| Formula | Space group | Case | Functional | Remark | Result | expt. |
|---|---|---|---|---|---|---|
| Ti3MoCo2 | P-3m1 | - | MACE-MPA-0 (machine-learned potential) | - | elastic stiffness constant C44 67.03 GPa; Poisson's ratio (Hill) 0.343; isotropic aggregate VP 6.145 km s⁻¹; aggregate shear-wave velocity VS 3.001 km s⁻¹; θD from the mean sound velocity 416.6 K | - |
| lead diiodide (PbI2) | - | ultrathin sheet, in-plane strain: +0.5%, biaxial | rSCAN | - | electron affinity χ 3.91 eV | - |
| I5In4Na | #166 | - | r²SCAN | - | me* 0.42 m_e | - |
| YZr2Co2 | I4/mmm | - | MACE-MPA-0 (machine-learned potential) | - | lowest q = 0 optical phonon frequency ν_opt (minus sign if imaginary) 78.48 1/cm | - |
| strontium metatantalate (SrTa2O6) | #12 | +0.5% (100) biaxial strain | HSE | - | volume per atom 14.9 Å³/atom | unstrained SrTa2O6 (Pnma): volume = 13.12 Å³/atom (diffraction) |
| coesite (silicon dioxide) | - | +2% (100) biaxial strain | non-SCC DFTB (tight binding) | - | ΔE vs. the undeformed cell 5.626 meV atom⁻¹; average in-plane stress (tensile positive) 4.413 GPa | - |
| Ni2InBi | P4mm | - | GGA-PBEsol | without LO-TO splitting | highest Γ-point phonon frequency 212 1/cm | - |
| AsHgIn | #12 | +2.4% axial strain along [001] at fixed cross-section | GGA-PBEsol | doubtful | ΔE vs. the undeformed cell 3.720 meV atom⁻¹ | - |